First-principles data

Formula	Space group	Case	Theory	Average volume per atom [Å3/atom]	experiment
orthorhombic Ge2O6TiZr	#25	external pressure of 12 GPa	MACE-MPA-0 (machine-learned potential)	13	-
monoclinic GaInO3	#8	ε_[001] = +1.6%, uniaxial	DFT-r2SCAN	12	unstrained GaInO3 (P63/mmc): volume 11.42 Å³/atom (diffraction)
In2Ga5As7	P1	-	PET-MAD-S 1.6 (machine-learned potential)	24	-
monoclinic Ag3Bi2Ni3	#6	-	DFT-PBEsol	17	-
monoclinic Cr2F2O4Se	#15	-	PBE+U	14	-
rhombohedral C5CrHf2Ti2	#166	-1% biaxial strain parallel to (0001)	PET-OMat-S (machine-learned potential)	11	-
rhombohedral CaCdGe2Li4	#166	-1% biaxial strain parallel to (0001)	SevenNet-0 (machine-learned potential)	18	-
cubic FeHfO6Sr2	#225	-	DFT-r2SCAN	12	-